Simulation summary

Task: estimate the SevenNet-0 (machine-learned potential) result for ordered Mg0.25Cd0.5Zn0.25O (Pm, no. 6).
Answer: minimum optical phonon frequency ω_min at the Γ point (imaginary modes negative) 66.43 cm-1

Task: estimate the LDA result for cadmium sulphide (P-6m2, no. 187) (remark: doubtful: it includes the strain energy of another functional's geometry).
Answer: energy relative to wurtzite 288.4 meV per atom

Q: What does HSE06@PBE give for ordered In1.5Al0.5O3 (R3, no. 146)?
A: The calculated min. direct gap is 3.423 eV.

Q: What does SCAN give for RhPbSrO4 (I4mm, no. 107)?
A: The calculated bandgap is 0.0 eV.

Q: What does PBE give for indium nitride (+0.5% biaxial strain in the (0001) plane)?
A: The lattice strain perpendicular to the (0001) planes is -0.373 %.

Q: What does r²SCAN give for Zr2N (P4_2/mnm, no. 136) (at 4 GPa)?
A: The D_calc is 6.873 g cm⁻³, the average distance from each atom to its closest neighbor is 2.251 angstrom and the average Zr-site bond length (3 nearest neighbors) is 2.256 angstrom.

Q: What does r²SCAN give for LiPtGa2 (Fm-3m)?
A: The atomic volume is 14 Å^3/atom.
As measured, LiPtGa2 (Fm-3m) has a volume of 13.87 Å³/atom (diffraction).

Task: estimate the RPBE result for Mn3Fe4Ni (C2/m) (remark: doubtful).
Answer: electronic density of states near the Fermi level (within about 0.2 eV) 1.215 states/eV per atom, spin polarisation in the vicinity of the Fermi level 6.91 % and largest atomic spin magnetic moment 2.351 μB

Q: What does PBE give for BaScPI2 (P-6m2, no. 187) (at 6 GPa)?
A: The conduction-band effective mass is 0.95 m_0.

Q: What does PBE+D3(BJ) give for NaLiO (P4/nmm, no. 129)?
A: The calculated bandgap is 3.5 eV.

Q: What does r²SCAN give for lithium ditungstate (P-1, no. 2)?
A: The atomic volume is 12 Å^3/atom.
As measured, it has a volume of 12.26 Å³/atom (diffraction).

Q: What does PBEsol give for wurtzite boron arsenide (-2.4% biaxial strain in the (0001) plane) (remark: without LO-TO splitting)?
A: The highest-frequency Γ mode without LO–TO splitting is 729 cm-1.
In experiments on unstrained BAs (zinc blende, F-43m), the highest zone-centre phonon is 698 cm⁻¹ (single crystal, 294 K, Raman spectroscopy).

Task: estimate the r²SCAN result for La2MgGeO6 (P4/mmm, no. 123).
Answer: calculated min. direct gap 3.550 eV

Task: estimate the rigid-ion Morse (force field) result for MgZnO2 (R3m) (+1.6% biaxial strain in the (0001) plane).
Answer: ΔE vs. the undeformed cell 4.343 meV per atom and mean in-plane stress (negative in compression) 3.608 GPa

Q: What does PBE give for calcium metavanadate (C2/m, no. 12) (at 1.5 GPa)?
A: The atomic volume is 14 Å^3/atom.

Q: What does PET-MAD-S 1.6 (machine-learned potential) give for AgBiPCl (Pm) (at 1.5 GPa)?
A: The atomic volume is 23 Å^3/atom.